{"compound": "Ti2Pt2NiCuAl2", "space_group": "P-4m2, no. 115", "system": "[001] axis strained uniaxially by -2%", "method": "DFT-r2SCAN", "remark": "without LO-TO splitting", "highest phonon wavenumber at q = 0 (without LO–TO splitting) [cm⁻¹]": 349}
{"compound": "YRhNi", "space_group": "Imma", "method": "DFT-HSE06", "remark": "doubtful: it includes the strain energy of another functional's geometry", "ΔHf [eV per atom]": -0.6}
{"compound": "LiIBr2", "space_group": "P6_3/mmc, no. 194", "system": "[1-100] axis strained uniaxially by -2%", "method": "DFT-HSE06", "calculated bandgap [eV]": 1.7}
{"compound": "CaLaRhCo", "space_group": "Amm2, no. 38", "method": "DFT-PBEsol", "crystal density [g/cm^3]": 6.249, "mean nearest-neighbour distance [angstrom]": 2.598, "lattice constant a [angstrom]": 4.241, "cell length b [angstrom]": 4.263, "c [angstrom]": 10.02, "average Co-site bond length (2 nearest neighbors) [angstrom]": 2.323}
{"compound": "Au2ZnGeSe4", "space_group": "I-4, no. 82", "method": "DFT-r2SCAN", "ΔHf [eV per atom]": -0.2}
{"compound": "ScI3", "space_group": "R-3", "system": "+1.5% biaxial strain in the (0001) plane", "method": "rVV10", "lowest ω_opt(Γ) (< 0 if imaginary) [cm⁻¹]": 43.04}
{"compound": "MoAsP", "space_group": "Pmn2_1, no. 31", "method": "DFT-HSE06", "remark": "doubtful: it includes the strain energy of another functional's geometry", "alloy formation enthalpy from the P-6m2 parent compounds MoAs2 and MoP2 [meV per atom]": 10.29}
{"compound": "TaPd2", "space_group": "Cmcm, no. 63", "method": "DFT-HSE06", "remark": "doubtful", "near-Fermi-level density of states (DOS, window half-width ≈ 0.2 eV) [states/eV per atom]": 0.322}
{"compound": "CdGa4P4Se", "space_group": "R3m, no. 160", "system": "in the CdGa4As4Se lattice", "method": "DFT-PBEsol", "lowest ω_opt(Γ) (< 0 if imaginary) [cm⁻¹]": 40.25}
{"compound": "lanthanum yttrium oxide", "space_group": "P-3m1, no. 164", "system": "+2% strain along [0001], no Poisson relaxation", "method": "DFT-r2SCAN", "ΔE vs. the undeformed cell [meV per atom]": 2.562, "stress along the uniaxial loading direction (positive for tension) [GPa]": 3.001}
{"compound": "ScCu3AuSn", "space_group": "R3m, no. 160", "method": "DFT-r2SCAN", "crystal density [g/cm^3]": 9.533, "mean nearest-neighbour distance [angstrom]": 2.621, "lattice constant a [angstrom]": 4.941, "c [angstrom]": 13.62, "average distance d_avg from Cu to the 6 nearest atoms [angstrom]": 2.541, "average distance d_avg from Au to the 6 nearest atoms [angstrom]": 2.682}
{"compound": "AlNiPt2", "space_group": "P4/mmm, no. 123", "method": "DFT-r2SCAN", "magnetic moment [μ_B/atom]": 0.2}
{"compound": "TaRuCoCu", "space_group": "F-43m", "method": "DFT-HSE06", "remark": "doubtful: it includes the strain energy of another functional's geometry", "ΔHf [eV per atom]": 0.0}
{"compound": "LaAuSb2", "space_group": "P4/nmm, no. 129", "system": "in the LaCoSb2 lattice", "method": "DFT-r2SCAN", "lowest ω_opt(Γ) (< 0 if imaginary) [cm⁻¹]": 39.92}
{"compound": "Cd6SeTe5", "space_group": "Pmm2, no. 25", "method": "DFT-PBEsol", "remark": "without LO-TO splitting", "highest phonon wavenumber at q = 0 (without LO–TO splitting) [cm⁻¹]": 179}
{"compound": "barium zincate", "space_group": "P3_121, no. 152", "system": "[0001] axis strained uniaxially by -1.2%", "method": "rigid-ion Morse (force field)", "volume per atom [A^3/atom]": 17, "measured": "unstrained BaZnO2 (P3121): volume = 17.00 Å³/atom (diffraction)"}
{"compound": "InAl3N2P2", "space_group": "Cm, no. 8", "method": "DFT-PBEsol", "remark": "without LO-TO splitting", "highest phonon wavenumber at q = 0 (without LO–TO splitting) [cm⁻¹]": 527}
{"compound": "Li2PdF3Cl", "space_group": "Amm2", "method": "DFT-HSE06", "volume per atom [A^3/atom]": 14}
{"compound": "In3AlSb3As", "space_group": "Pmm2, no. 25", "method": "DFT-HSE06", "crystal density [g/cm^3]": 5.319, "mean nearest-neighbour distance [angstrom]": 2.676, "lattice constant a [angstrom]": 4.464, "cell length b [angstrom]": 8.998, "c [angstrom]": 6.308, "average distance d_avg from As to the 4 nearest atoms [angstrom]": 2.620}
{"compound": "PbGe7", "space_group": "P-4m2, no. 115", "method": "rMS-RPBEl", "ΔHf [eV per atom]": 0.1}
{"compound": "MnIrPtAu", "space_group": "Pmmm, no. 47", "method": "DFT-HSE06", "remark": "not the ground state", "ΔHf [eV per atom]": -0.2}
{"compound": "BaAl3Si", "space_group": "I4mm", "method": "MS0", "near-Fermi-level density of states (DOS, window half-width ≈ 0.2 eV) [states/eV per atom]": 0.271}
{"compound": "Hf2Zr2CN3", "space_group": "P4/mmm", "method": "SevenNet-0 (machine-learned potential)", "lowest ω_opt(Γ) (< 0 if imaginary) [cm⁻¹]": 101.5}
{"compound": "VPt", "space_group": "P4/mmm", "system": "-1% biaxial strain in the (001) plane", "method": "PET-OMat-S (machine-learned potential)", "lowest ω_opt(Γ) (< 0 if imaginary) [cm⁻¹]": 168.3}